DFT results

PBE predicts that AlBNAs (space group #160) (remark: without LO-TO splitting) has a top zone-centre optical mode of 839 cm⁻¹. PBE gives beta-trisilicon tetranitride (space group #176) (starting from the P63 structure) (remark: without LO-TO splitting) a top zone-centre optical mode of 1027 cm⁻¹. As measured, Si3N4 (P63/m) has a highest zone-centre phonon of 1047 cm⁻¹ (Raman). PBEsol gives MoP (space group P-6m2) (+1.2% biaxial strain in the (0001) plane) (remark: without LO-TO splitting) a top zone-centre optical mode of 405 cm⁻¹. As measured, unstrained MoP (P-6m2) has a highest zone-centre phonon of 409 cm⁻¹ (single crystal, Raman at room temperature). SevenNet-0 (machine-learned potential) gives intermetallic Pt2Cu3 (space group #164) (remark: without LO-TO splitting) a top zone-centre optical mode of 229 cm⁻¹. PET-MAD-S 1.6 (machine-learned potential) predicts that rock-salt lead monoselenide (space group #225) (+1% equibiaxial strain in (001)) (remark: without LO-TO splitting) has a top zone-centre optical mode of 48 cm⁻¹. In experiments on unstrained PbSe (Fm-3m), the zone-centre TO phonon is 5.4 meV, or 43.6 cm⁻¹ (far-infrared reflection). PET-OMat-S (machine-learned potential) predicts that vanadium tungsten oxide (VWO5) (space group #38) (remark: without LO-TO splitting) has a top zone-centre optical mode of 846 cm⁻¹. PET-OMAD-S (machine-learned potential) predicts that Ga5Al3N3As5 (space group #156) (remark: without LO-TO splitting) has a top zone-centre optical mode of 703 cm⁻¹. EAM (force field) gives intermetallic Ta2PtCu (space group #123) (remark: doubtful: it relaxed to a cell whose proportions differ from the given one's by over 8%; without LO-TO splitting) a top zone-centre optical mode of 205 cm⁻¹.